First-principles data

crystal & space group & method & remark & result & lab value \\
\hline
hcp chromium monohydride & - & PBE+D3 & - & average volume per atom 6.5 Å3/atom & - \\
GdFeO3 & Pnma & r2SCAN, with HSE06's ε∞ & - & static dielectric constant ε$_0$ 30.8 & - \\
cubic BAs & F-43m & PBEsol & - & heat of formation -0.04 eV per atom & - \\
rubidium iron molybdate (RbFeMo$_2$O$_8$) & P$\bar{3}$m1 & RPBE & the highest polar mode's & zone-center transverse-optic mode frequency ω$_{TO}$ 911 cm⁻¹ & - \\
Td-tungsten telluride & - & rVV10 & - & lattice constant a 3.568 Å; cell length b 6.374 Å; c 14.376 Å & a = 3.477, b = 6.249, c = 14.018 Å (single crystal, 113 K, single-crystal X-ray diffraction, on the paper's own axes) \\
Dy$_2$Ba$_3$P$_4$S$_{16}$ & Pbcn & AM05 & 4f levels left out & calculated smallest direct gap 2.37 eV & - \\
Au$_2$Nb & P6/mmm & PET-MAD (a learned potential that was trained on r2SCAN), at its own relaxed structure and not DFT's & - & average volume per atom 17.3 Å3/atom & volume = 16.89 Å³/atom (diffraction) \\
Cd$_{12}$Ge$_{17}$B$_8$O$_{58}$ & P$\bar{4}$ & B3LYP & - & calculated smallest direct gap 4.12 eV & - \\
zirconium silicon sulfide (ZrSiS) & P4/nmm & PBE0 & - & θ$_D$ 585 K & - \\
hexagonal rhenium diboride & - & r2SCAN0 & - & shear modulus of a randomly oriented polycrystal 311 GPa; isotropic Young's modulus 733 GPa; isotropic Poisson's ratio 0.179; elastic constant C$_{11}$ 720 GPa; elastic constant C$_{12}$ 187 GPa; elastic constant C$_{13}$ 126 GPa & shear modulus = 273 GPa (hexagonal ReB2 type, 295 K, resonant ultrasound spectroscopy), Young's modulus = 642 GPa (polycrystal, 300 K, resonant ultrasound spectroscopy), Poisson's ratio = 0.163 (polycrystal, 300 K, resonant ultrasound spectroscopy), C11 = 674 GPa (hexagonal ReB2 type, 295 K, resonant ultrasound spectroscopy), C12 = 192 GPa (hexagonal ReB2 type, 295 K, resonant ultrasound spectroscopy), C13 = 185 GPa (295 K, resonant ultrasound spectroscopy) \\
chalcocyanite (copper sulphate) & - & PBE & - & electronic contribution to the dielectric constant 7.08 & - \\
cesium tetrachlorocuprate(II) (Cs$_2$CuCl$_4$) & Pnma & r2SCAN+U+rVV10 & - & elastic constant C$_{33}$ 30.4 GPa; elastic constant C$_{44}$ 2.9 GPa; elastic constant C$_{66}$ 5.0 GPa & - \\
Rb4Ge(P2Se6)2 & Pca21 & PBEsol & - & average volume per atom 29.7 Å3/atom & volume = 30.18 Å³/atom (293 K, diffraction) \\
EuVO4 & I41/amd & revPBE & - & spin contribution to the Eu magnetic moment 6.05 Bohr magnetons & - \\
hcp yttrium & - & vdW-DF2 & - & lattice constant a 3.683 Å; c 5.728 Å & a = 3.65, c = 5.73 Å (hcp, 298 K) \\
olivine-type lithium nickel phosphate & - & PBE0 & - & heat of formation -2.23 eV per atom & - \\
rubidium hexaiodotellurate (Rb$_2$TeI$_6$) & Fm$\bar{3}$m & HSE06 & - & calculated band gap 1.96 eV & Rb2TeI6 (P4/mnc): optical gap = 1.46 eV (300 K, diffuse reflectance) \\
Mn$_2$BaP$_2$ & I4/mmm & BLYP & - & elastic constant C$_{33}$ 81.4 GPa; elastic constant C$_{44}$ 21.2 GPa; elastic constant C$_{66}$ 35.3 GPa & - \\
nickel(II) orthosilicate (Ni$_2$SiO$_4$) & Fd$\bar{3}$m & r2SCAN+D4 & - & elastic constant C$_{33}$ 391 GPa; elastic constant C$_{44}$ 106 GPa; elastic constant C$_{66}$ 106 GPa & C44 = 106 GPa (single crystal, 293 K, Brillouin spectroscopy) \\
rock-salt LiCl & Fm-3m & BLYP & - & highest zone-centre mode frequency (LO/TO splitting included) 365 cm⁻¹; long-wavelength LO phonon frequency ω$_{LO}$ 365 cm⁻¹ & zone-centre LO phonon = 398 cm⁻¹ (NaCl type, infrared reflectivity oscillator fit) \\
Nd4InSbS9 & P43212 & r2SCANh & - & average volume per atom 24.3 Å3/atom & volume = 23.53 Å³/atom (293 K, diffraction) \\
chiral clathrate Ba$_6$Ge$_{25}$ & - & r2SCAN0 & - & lattice constant a 14.564 Å & a = 14.563 Å (298 K, XRD) \\
iron(II) chromite (FeCr$_2$O$_4$) & Fd$\bar{3}$m & rev-vdW-DF2 & - & average volume per atom 10.3 Å3/atom & volume = 10.50 Å³/atom (diffraction) \\
Ruddlesden-Popper strontium orthotitanate & - & SCAN & - & calculated band gap 2.45 eV & band gap = 3.46 eV (K2MgF4-type layered perovskite, powder, diffuse reflectance spectroscopy) \\
Heusler FeCo$_2$Ge & Fm$\bar{3}$m & BLYP & - & heat of formation -0.02 eV per atom & formation enthalpy = -46 kJ/mol (give or take 0.022, at 298 K, by direct synthesis calorimetry) \\
AlNb$_2$C MAX phase & - & revPBE+D3 & - & sound velocity, longitudinal 7.41 km s⁻¹; transverse acoustic velocity 4.39 km s⁻¹; θ$_D$ 598 K & longitudinal speed of sound = 7165 m/s (211 MAX phase), transverse speed of sound = 4.31 km/s (by ultrasonic pulse echo, on a polycrystal), Debye temperature = 540 K (polycrystal, calorimetric, low-temperature heat capacity) \\
rock-salt titanium monocarbide & Fm$\bar{3}$m & vdW-DF3-opt2 & - & elastic constant C$_{33}$ 546 GPa; elastic constant C$_{44}$ 172 GPa; elastic constant C$_{66}$ 172 GPa & C44 = 175 GPa \\
O'3-NaNiO2 & C2/m & r2SCAN0 & - & calculated band gap 3.36 eV & - \\
calcium silicon nitride (CaSiN$_2$) & Pbca & RPBE & - & calculated smallest direct gap 3.45 eV & optical gap = 4.5 eV (at an unstated temperature, by diffuse reflectance) \\
C14 Laves phase Fe$_2$Nb & - & r²SCAN & - & binding energy per atom relative to free atoms 5.27 eV per atom & - \\
K2Mn(SO4)2·2H2O & P-1 & r²SCAN & - & spin contribution to the Mn magnetic moment 4.25 Bohr magnetons & - \\
Mn5Si3-type Y$_5$Si$_3$ & - & LDA & - & lattice constant a 8.307 Å; c 6.226 Å & a = 8.41, c = 6.344 Å \\